DFT results

With r2SCAN, we obtain for the In4CuPt2 (11-20) surface [R-3m] (6.4 Å thick film) a WF of 4.36 eV.

Calculations on a neutral Fe vacancy (13-fold site) in Fe6Ge2P [P-62m] (27-atom cell) with r2SCAN yield an average DOS within approximately ±0.4 eV of the Fermi level of 0.505 states/eV per atom, a spin polarization around the Fermi energy of -51.65 %, a net μ_spin per cell of 34.27 Bohr magnetons and a highest spin moment of any atom of 2.624 Bohr magnetons.

Calculations on TiVO3 [R32] with HSE06 yield a calculated largest Eg near the Fermi energy of 1.100 eV, a calculated HOMO-LUMO gap of 1.100 eV and a highest spin moment of any atom of 2.011 Bohr magnetons.

Calculations on SrAuP [I-4m2] with r2SCAN yield an a-axis length of 4.319 angstrom, a c-axis lattice parameter of 14.98 angstrom, a theoretical density of 7.497 g/cc, an avg. NN distance rNN of 2.697 angstrom and a min. internuclear distance of 2.320 angstrom.

With PBEsol, we obtain for NiPd3Ge8 [C2] an average DOS within approximately ±0.4 eV of the Fermi level of 0.356 states/eV per atom.

With WC, we obtain for a neutral La interstitial in La3CrAlS7 [P63] (24-atom cell) (remark: doubtful: the moment doesn't fit the electron count, so bands are partly filled on this k-mesh) a net μ_spin per cell of 8.689 Bohr magnetons and a highest spin moment of any atom of 3.676 Bohr magnetons.

With WC, we obtain for YPd2Sn [Fm-3m] a cell volume per atom of 18.9 Å³ per atom. When it is measured, the volume is 18.81 Å³/atom (diffraction).

With r2SCAN, we obtain for a Cr substitutional on Ir in rutile-type IrO2 (1 out of 8) an average DOS within approximately ±0.4 eV of the Fermi level of 0.407 states/eV per atom, a spin polarization around the Fermi energy of 3.44 %, a net μ_spin per cell of 0.432 Bohr magnetons and a highest spin moment of any atom of 2.594 Bohr magnetons.

With HISS, we obtain for the GaCu2Zr (110) surface [Fm-3m] (6.5 Å thick film) a WF of 4.45 eV.

Calculations on Ga4SrO7 [C2/c] with HSE06 yield an a-axis length of 13.51 angstrom, a unit-cell parameter b of 9.238 angstrom, a c-axis lattice parameter of 5.719 angstrom and a conventional-cell β of 105.8 °. Experiment gives it a = 13.462, b = 9.22, c = 5.708 Å (powder XRD, on the paper's own axes).

Calculations on the Ni5Cr (10-10) surface [P-62m] (11.0 Å thick film) with PBEsol yield an avg. NN distance rNN of 2.413 angstrom, a film thickness measured between the outermost atomic centers of 9.758 angstrom and a min. internuclear distance of 2.389 angstrom.

Calculations on a neutral vacancy on the Co sublattice in Co3Ru3W2 [P-6m2] (24-atom supercell) with r2SCAN yield an average DOS within approximately ±0.4 eV of the Fermi level of 0.891 states/eV per atom.

Calculations on the Al4Cu2Ti (11-20) surface [R3m] (5.6 Å thick film) with r2SCAN+rVV10 yield an average DOS within approximately ±0.2 eV of the Fermi level of 0.476 states/eV per atom.

Calculations on Sn substituting for In (site 2 of 2) in La9In3N2 [P-3m1] (1 in 6) with r2SCAN+rVV10+SOC yield an average DOS within approximately ±0.4 eV of the Fermi level of 0.832 states/eV per atom.

With MS-PBEl, we obtain for W16PbTa15 [I4mm] an average DOS within approximately ±0.4 eV of the Fermi level of 0.684 states/eV per atom.

Calculations on Hf2CSn [R3m] with PBEsol yield a cell volume per atom of 17.0 Å³ per atom.

With DD-RSH-CAM, we obtain for ZnMg2O3 [Cmmm] a calculated largest Eg near the Fermi energy of 6.093 eV and a calculated HOMO-LUMO gap of 6.093 eV.

With PBEsol, we obtain for ZnMgSr2 [R3m] a calculated energy gap of 0.00 eV.

With r2SCAN, we obtain for N substituting for C (next to 2 Ta and 4 Ti) in Ti5Ta3C4 [Cm] (1 in 8) an a-axis length of 10.54 angstrom, a unit-cell parameter b of 6.106 angstrom, a c-axis lattice parameter of 6.061 angstrom, an average bond length at the dopant site (6 nearest neighbors) of 2.118 angstrom and a ΔV/V (per-atom volumes) of -0.765 %.

With SG4, we obtain for PtTa [P4/nmm] an average DOS within approximately ±0.4 eV of the Fermi level of 0.497 states/eV per atom.

With SevenNet-l3i5 (machine-learned potential), we obtain for an O substitutional on F (7-fold site) in Ag6SrF8 [R-3] (1 out of 24) a substitutional energy of 2.16 eV.

With LDA, we obtain for a Ge substitutional on In in Hf4In2ScN7 [C2/m] (1 out of 4) (remark: doubtful: it includes the strain energy of another functional's geometry) a substitutional energy of 0.28 eV.

With SOGGA, we obtain for the Zn3PdPt2Zr3 (10-10) surface [P-62m] (6.2 Å thick film) an average DOS within approximately ±0.2 eV of the Fermi level of 0.929 states/eV per atom.

Calculations on TiNa2TeO6 [R-3] with N12 yield a hole eff. mass (directional harmonic avg.) of 2.377 m₀.

With SevenNet-l3i5 (machine-learned potential), we obtain for a neutral P interstitial in Ba2P7Br [P21/m] (40-atom cell, from the pure elements) an E_f of 0.89 eV.

With PBEsol, we obtain for La3Rh2In3 [C2/m] a ΔEf of -0.67 eV atom⁻¹.

Calculations on a Ru substitutional on Ir (next to 6 Ir, 4 Mg and 4 Zr) in Ir3Zr2Mg [P4/mmm] (1 out of 12) with r2SCAN+rVV10 yield a substitutional energy of 0.38 eV.

Calculations on the IrZrBa (100) surface [P4/nmm] (11.7 Å thick film) with r2SCAN+SOC yield a WF of 2.74 eV.

With HSE06, we obtain for V5PtC2 [Immm] a cell volume per atom of 11.3 Å³ per atom.

Calculations on an Ir substitutional on Ru in AlRu2Si [P4/mmm] (1 out of 16) with PET-MAD-S 1.6 (machine-learned potential) yield a substitutional energy of -0.45 eV.

With LDA, we obtain for an Al substitutional on Ga (5-fold site) in Ga2Au2Sr [Cmme] (1 out of 12) an average DOS within approximately ±0.4 eV of the Fermi level of 0.422 states/eV per atom.

Calculations on SnInTe [R-3m] with SG4 (remark: doubtful: it includes the strain energy of another functional's geometry) yield a ΔEf of -0.14 eV atom⁻¹.